With PET-OMAD-S (machine-learned potential), we obtain for a nanosheet of ordered Sb2Se2.5S0.5 (remark: doubtful: the cell and its end members may not have kept one structure) a mixing energy relative to isostructural Sb2S3 and Sb2Se3 sheets of -1.039 meV per atom.
Calculations on Ca4PBiO [No. 107] with r²SCAN+D4 yield a calculated largest energy gap near the Fermi level of 1.448 eV and a calculated HOMO-LUMO gap of 1.448 eV.
Measurements on YNbO4 (monoclinic fergusonite, C2/c) find a band gap of 4.55 eV (powder, UV-vis diffuse reflectance). Calculations on YNbO4 [No. 13] with HSE06@PBE yield a calculated energy gap of 5.42 eV.
In the lab, undoped GaP (zinc blende, F-43m) shows a band gap of 2.26 eV (indirect). Calculations on P-site Sb in zinc-blende GaP (1 out of 16) with DFT (PBEsol) yield a calculated largest energy gap near the Fermi level of 1.218 eV and a calculated HOMO-LUMO gap of 1.218 eV.
With DFT (PBE), we obtain for the (0001) facet of Sr3CrN3 [No. 176] (thickness t = 7.9 Å) (remark: doubtful) a γ_surf of 0.65 J/m2.
Calculations on Ge-site As in wurtzite Si0.5Ge0.5 (1 out of 18) with DFT-LDA yield a calculated HOMO-LUMO gap of 0.000 eV.
When TaC (phase not stated) is measured, the mean surface energy is 1.29 J/m² (1373 K). With DFT (PBE), we obtain for the (001) surface of rock-salt TaC [Fm-3m] (9.0 Å film) a γ_surf of 1.53 J/m2.
Calculations on a neutral C monovacancy (next to 3 Si and 1 Sn) in Sn2Si3C4Ge [No. 156] (40-atom host supercell, chemical potentials taken from the elemental phases) with DFT-LDA (remark: doubtful: it includes the strain energy of another functional's geometry) yield an E_form of 1.12 eV.
With SCAN, we obtain for ScZnAlO4 [No. 74] a calculated energy gap of 4.15 eV.
With MACE-MPA-0 (machine-learned potential), we obtain for the (100) facet of MgSiO3 [No. 12] (thickness t = 10.3 Å) a γ_surf of 0.86 J/m2.
With HSE06@PBE, we obtain for the (001) facet of BaCO3 [No. 62] (thickness t = 8.9 Å) a VBM depth below vacuum of 5.45 eV.
Calculations on the (11-20) facet of rhombohedral Al4C3 [No. 166] (thickness t = 5.0 Å) with r2SCAN meta-GGA yield an electron affinity of 4.25 eV.
Calculations on the (11-20) facet of ordered Cd0.5Hg0.5Se [No. 156] (thickness t = 8.8 Å) with DFT (PBE) yield a calculated energy gap of 1.06 eV.
With PET-MAD-S 1.6 (machine-learned potential), we obtain for Ge3Sb2Se2STe3 [Cm] a formation energy per atom of -0.08 eV atom⁻¹.
With DFT (PBE), we obtain for CoFe [No. 65] a formation energy per atom of -0.01 eV atom⁻¹.
When ZnSe (F-43m) is measured, the band gap is 2.8 eV (bulk). With HSE06@PBE, we obtain for zinc-blende ZnSe [No. 216] a calculated smallest valence-to-conduction band gap at the same k-point of 2.119 eV.
With DFT (PBE), we obtain for Fe3PtPd2 [P4/mmm] a V/N of 13.9 Å³ per atom.
Calculations on the (10-10) surface of LiPt2Sn [P63/mmc] (3.9 Å film) with r²SCAN+SOC (remark: doubtful: it includes the strain energy of another functional's geometry) yield a γ_surf of 1.34 J/m2.
Calculations on the (100) facet of ZrTiPt2Si2 [No. 31] (thickness t = 3.9 Å) with PET-OMat-S (machine-learned potential) yield a γ_surf of 2.03 J/m2.
Calculations on Ga3Al2PAs4 [R3m] with DFT-LDA yield a bulk modulus B0 of 77 GPa.
Calculations on ordered Na0.75Li0.25H [No. 221] with DFT (PBEsol) yield a mean electronic dielectric constant ε∞ of 3.414.
Calculations on the (110) facet of Co3Pd2 [No. 139] (thickness t = 5.5 Å) with DFT (PBEsol) yield a WF of 4.88 eV.
With PET-OMat-S (machine-learned potential), we obtain for ordered Sc0.75Al0.25N [No. 215] a V/N of 13.6 Å³ per atom.
Calculations on a neutral interstitial C atom in CoNi2S4 [No. 141] (periodic cell with 28 atoms) with DFT (PBEsol) yield a maximum host-atom displacement of 1.238 Å.
Calculations on beta-AlGaO3 [No. 12] with DFT (PBE) yield a GH of 81.63 GPa, an aggregate Young's modulus Y (VRH) of 210.9 GPa and a mixing enthalpy with respect to C2/m Ga2O3 and C2/m Al2O3 of 18.74 meV per atom.
With HSE06@PBE, we obtain for the (100) facet of ZnSnO3 [No. 12] (thickness t = 6.3 Å) an electron affinity of 5.39 eV.
With r²SCAN+D3(BJ), we obtain for ordered CdSe0.5S0.5 [No. 115] a bulk modulus B0 of 59 GPa.
When CdTe (cubic, F-43m) is measured, the electron affinity is 4.28 eV. With r2SCAN meta-GGA, we obtain for the (10-10) facet of hexagonal CdTe (thickness t = 8.1 Å) an electron affinity of 3.75 eV.
Calculations on a neutral S monovacancy (site 6 of 8) in NbWMo2S8 [No. 156] (periodic cell with 36 atoms) with GFN1-xTB (tight binding) yield a mean density of states in a window of roughly ±0.4 eV centred on EF of 0.309 states/eV per atom.
Calculations on the (110) facet of B2 CoAl (thickness t = 10.0 Å) with DFT (PBE) (remark: doubtful: it includes the strain energy of another functional's geometry) yield a γ_surf of 2.13 J/m2.
With r2SCAN meta-GGA, we obtain for ordered Ge0.25Si0.75 [No. 12] a GH of 65.98 GPa, an aggregate Young's modulus Y (VRH) of 159.4 GPa, an isotropic Poisson ratio (VRH) of 0.208, an empirically estimated Vickers hardness of 9.963 GPa, a polycrystalline longitudinal sound velocity of 7.546 km/s and a polycrystalline transverse sound velocity of 4.583 km/s.
Calculations on Se-site Bi (site 1 of 4) in WMoS2Se2 [No. 156] (1 out of 12) with DFT (PBE) (remark: doubtful) yield a total magnetic moment per cell of 0.000 Bohr magnetons and a maximum atom-resolved spin moment of 0.000 Bohr magnetons.